Computed values

Sr2FeCrAsO3 (space group #129) | r2SCAN | net magnetic moment μ 0.00 μB per atom
TiWB3 (space group Cmcm) | PBE | net magnetic moment μ 0.00 μB per atom
BaMgNH (space group #166) | r2SCAN | net magnetic moment μ 0.00 μB per atom
Fe-Pt compound Fe3Pt (space group #139) | r2SCAN | net magnetic moment μ 2.32 μB per atom [measured: Fe0.75Pt0.25 (Pm-3m): saturation moment per atom 2.15 μB]
Cu2TiBr6 (space group P-3) | r2SCAN | net magnetic moment μ 0.00 μB per atom
Tl2CN2 (space group #2) | r2SCAN+rVV10 | net magnetic moment μ 0.00 μB per atom
rubidium mercury platinum fluoride Rb2HgPtF6 (space group #225) | r2SCAN | net magnetic moment μ 0.00 μB per atom
nickel iron fluoride NiFe2F6 (space group #12) | r2SCAN+U | net magnetic moment μ 0.67 μB per atom
potassium palladium sulfide K2Pd3S6 (space group #12) | r2SCAN+rVV10 | net magnetic moment μ 0.00 μB per atom
Nb-V-Au compound Nb2VAu (space group #40) | PBE | net magnetic moment μ 0.28 μB per atom
lithium strontium silver telluride LiSrAgTe2 (space group #156) | r2SCAN+rVV10 | net magnetic moment μ 0.00 μB per atom
strontium cadmium germanide SrCd2Ge2 (space group #139) | PBE | net magnetic moment μ 0.00 μB per atom